Cs5U2S4ICl8 (Immm); r2SCAN+rVV10; calculated band gap 0.70 eV
Tl$_2$TeI$_2$Cl$_4$ (I4/m); r²SCAN; calculated band gap 2.08 eV
strontium copper tungstate (I4/m); HSE06; calculated band gap 3.68 eV
RbInH$_2$ (Pnma); HSE06; calculated band gap 1.77 eV
CaHgTl (P6$_3$mc); r²SCAN; calculated band gap 0.00 eV
Ca3Mn2ZnP4 (P3m1); HSE06; calculated band gap 0.40 eV
Na$_5$InO$_4$ (P$\bar{4}$m2); HSE06; calculated band gap 3.17 eV
AgZnPS$_4$ (I$\bar{4}$); HSE06; calculated band gap 3.56 eV; vs lab value: AgZnPS4 (Pna21): optical gap 2.76 eV (at an unstated temperature)
K$_2$Li$_4$UO$_6$ (P$\bar{3}$m1); HSE06; calculated band gap 4.01 eV
sodium hafnate (C2/m); r²SCAN; calculated band gap 5.44 eV
ordered Mg$_{0.75}$Zn$_{0.25}$Se (I$\bar{4}$2m); an optimally tuned hybrid with spin-orbit coupling; calculated band gap 4.22 eV
beta-hafnium nitride chloride; HSE06; calculated band gap 3.22 eV; vs lab value: band gap 3.5 eV (β, indirect, approximate)
YAgSe$_2$ (I4$_1$/amd); HSEsol; calculated band gap 1.28 eV
LuCoSi2 (Cmcm); r²SCAN; calculated band gap 0.00 eV
Ca$_3$Pt$_2$Au$_2$ (R3); r²SCAN; calculated band gap 0.00 eV
HgGaAlTe$_4$ (I$\bar{4}$); HSE06; calculated band gap 1.60 eV